Simulation summary

cubic TaMnFeSi (space group F-43m, #216), (110) facet, no spin by r²SCAN => surface formation energy 2.98 J m⁻²
trigonal HgSb2O6 (space group P-31m, #162) by r²SCAN => heat of formation -1.28 eV/atom
orthorhombic LaIr2Ga3 (space group Cmcm, #63), (110) facet by r²SCAN => surface formation energy 1.37 J m⁻²
hexagonal Ta2Co3Si (space group P6_3/mmc, #194), (20-23) facet by r²SCAN => surface formation energy 2.91 J m⁻²
TlCrGeSeS3 (space group P-1) by r²SCAN => largest local moment 2.67 μB, magnetization 0.00 T, energetic preference for ferromagnetism over the lowest-lying alternative ordering -14 meV per magnetic atom
trigonal Rb2Zn3Mo6O16 (space group P-3m1, #164) by r²SCAN => crystal density 5.65 g/cm3, decomposition energy (negative if stable) 30 meV atom⁻¹, cohesive energy E_c 5.15 eV/atom
orthorhombic Ba2TaSbP2 (space group Pnma, #62) by HSE06 => theoretical band gap 0.56 eV
BaCa3Mg8N8 (space group P-3m1) by DD-r2SCANH with spin-orbit coupling => theoretical band gap 3.60 eV
trigonal Hf8N (space group P-3m1, #164), (0001) facet by r²SCAN => work function Φ 4.55 eV
Ba6CaZr(BO3)6 (space group R-3) by r2SCAN+rVV10 => shear elastic modulus 39 GPa, Young's modulus 100 GPa
orthorhombic ordered Zr0.5Ti0.5Sn2 (space group F222, #22) by r2SCAN+rVV10 => crystal density 7.85 g/cm3, decomposition energy (negative if stable) 39 meV atom⁻¹, cohesive energy E_c 4.48 eV/atom, total DOS at the Fermi energy 0.37 per eV per atom
hexagonal KXe34Cl (space group P-6m2, #187) by rev-vdW-DF2 => atomic volume 56.6 Å³/atom
monoclinic LiMg4AlV4O10 (space group C2/m, #12), neutral missing vanadium atom (Va_V), V-rich by r2SCAN+U => defect formation enthalpy ΔH_f 0.65 eV
orthorhombic Ta29AsN50 (space group Amm2, #38), (031) facet by r²SCAN => surface formation energy 1.56 J m⁻²
cubic MgTiPt2 (space group Fm-3m, #225), (111) facet by PBEsol => work function Φ 3.98 eV
V9W3Au6C8 (space group P31m) by r²SCAN => shear elastic modulus 96 GPa, Young's modulus 251 GPa
orthorhombic FeCo2As3 (space group Pnma, #62) by r²SCAN => compression modulus 132 GPa
tetragonal TiGa2Ge (space group I4/mmm, #139) by r²SCAN => compression modulus 110 GPa
X2-yttrium orthosilicate by HSE06 => theoretical band gap 6.50 eV; vs measured: optical gap 6.69 eV (8 K)
hexagonal Zr2Al3Si (space group P6_3/mmc, #194) by r²SCAN => crystal density 4.77 g/cm3, decomposition energy (negative if stable) 138 meV atom⁻¹, cohesive energy E_c 5.01 eV/atom, total DOS at the Fermi energy 0.43 per eV per atom
monoclinic Si17O6N14 (space group P2_1, #4) by r²SCAN => heat of formation -1.57 eV/atom
orthorhombic LaAg5In (space group Pnma, #62) by r²SCAN => atomic volume 20.9 Å³/atom
cubic ZnFe2O4 (zinc ferrite) (space group Fd-3m, #227) by PBEsol => theoretical band gap 0.00 eV; vs measured: optical gap 1.9 eV
Cu2ThUN2Se2 (space group Pmma) by HSE06 => atomic volume 17.7 Å³/atom